wurtzite InP, +1.2% uniaxial strain along [0001] | PET-OMat-S (machine-learned potential) | volume 26.6 Å³/atom; vs observed: unstrained InP (F-43m): volume 25.41 Å³/atom (diffraction)
cubic NZr | revTPSS | volume 12.0 Å³/atom; vs observed: volume 11.99 Å³/atom (diffraction)
N2PbSi (space group P3m1, trigonal) | HSE06@PBE | computed smallest direct gap 1.904 eV
cobalt nickel boride (CoNiB) (space group Fmmm, orthorhombic) | DFT (PBEsol) | lattice constant a 4.160 Å | lattice constant b 6.951 Å | lattice constant c 7.001 Å | density 8.429 g/cm³ | mean distance to the nearest neighbour 2.101 Å
HfO8SiSn2 (space group C2/m, monoclinic) | DFT (PBEsol) | computed band gap 2.40 eV
ordered W0.75Mo0.25Se2 (space group Pmm2, orthorhombic) | DFT (PBE) | hole mass (harmonic mean over directions) 0.833 m_e
ordered PbHf0.5Ti0.5O3 (space group Pmm2, orthorhombic), +2.4% biaxial strain in the (100) plane | DFT (PBE) (remark: doubtful) | mean electron effective mass 1.36 m_e
iron chloride (FeCl3), two-dimensional (2D) nanosheet | DFT (PBE) | electron affinity 6.54 eV
rutile O2W | PBE+D3(BJ) | volume 11.2 Å³/atom; vs observed: O2W (P21/c): volume 11.09 Å³/atom (diffraction)
strontium tin zirconium oxide (Sr2SnZrO6) (space group Amm2, orthorhombic), at 2 GPa | rigid-ion Morse (force field) | volume 13.8 Å³/atom
TlInBi2 (space group P4/mmm) | PET-OMAD-S (machine-learned potential) | shear modulus (Hill average) 10.18 GPa | Young's modulus (Hill average) 28.37 GPa | elastic constant C11 55.94 GPa | elastic constant C12 44.52 GPa | elastic constant C13 38.61 GPa | elastic constant C33 47.18 GPa
zinc-blende AlAs, -1.2% uniaxial strain along [001] | GFN1-xTB (tight binding) | volume 21.7 Å³/atom; vs observed: unstrained AlAs (F-43m): volume 22.67 Å³/atom (diffraction)
GeO3Sn (space group R32, rhombohedral) | DFT (PBE) | volume 12.9 Å³/atom
Pt-Ni-Cu compound Pt3NiCu8 (space group Pmmm, orthorhombic), +0.75% uniaxial strain along [100] | DFT (PBEsol) | density of states within about 0.4 eV of the Fermi level 0.606 states/eV per atom | energy relative to the unstrained cell 0.216 meV/atom | uniaxial stress, positive in tension 0.794 GPa
As2Cl2ScV (space group Pm, monoclinic) | PBE+D3(BJ) | mean distance from the Sc site to its 6 nearest neighbours 2.603 Å
ordered CdSe0.5Te0.5 (space group R-3m, rhombohedral), +4.5% shear strain between [1-100] and [0001] | DFT (PBEsol) | computed band gap 0.00 eV
Mg-Pd-Au compound MgPd6Au (space group P4/mmm, tetragonal) | DFT (r2SCAN) | formation energy -0.28 eV/atom
barium bismuth tantalum oxide (Ba2BiTaO6) (space group C2/m, monoclinic) | hybrid DFT (HSE06) | computed band gap 3.51 eV; vs observed: Ba2BiTaO6 (R-3): band gap 3.2 eV (film, 40 nm, optical absorption)
W-Pb compound WPb2 (space group P6222, hexagonal) | DFT (PBEsol) | density of states within about 0.2 eV of the Fermi level 0.700 states/eV per atom
wurtzite CdTe | Stillinger-Weber (force field) (remark: without LO-TO splitting) | highest zone-center phonon frequency 204 cm-1; vs observed: CdTe (F-43m): highest zone-centre phonon 141 cm⁻¹ (Raman scattering)
Cd4HgS5 (space group P3m1) | PET-OMAD-S (machine-learned potential) | elastic constant C44 13.71 GPa
ordered Ga0.5Al0.5N (space group R3m, rhombohedral), +3% biaxial strain in the (11-20) plane, other dimensions held | PET-MAD-S 1.6 (machine-learned potential) | lowest optical phonon at the zone centre (negative if imaginary) 187.7 cm⁻¹
rock-salt CHf (space group Fm-3m, cubic) | DFT (PBE) (remark: without LO-TO splitting) | highest zone-center phonon frequency 434 cm-1
GeLi2PbS4 (space group I-4, tetragonal) | DFT (PBEsol) | computed band gap 1.24 eV; vs observed: GeLi2PbS4 (tetragonal, I-42m): band gap 2.41 eV